First-principles data

Within vdW-DF-cx, Zr2S3Se [P3m1, trigonal] (remark: doubtful: it includes the strain energy of another functional's geometry) is found to have a formation energy from the elements of -1.77 eV per atom.
Within DFT-PBE, cubic gallium nitride (at p = 4 GPa) (remark: without LO-TO splitting) is found to have a maximum zone-center phonon frequency (no LO-TO splitting) of 531 1/cm. As measured, GaN (F-43m) at ambient pressure has a highest zone-centre phonon of 552 cm⁻¹.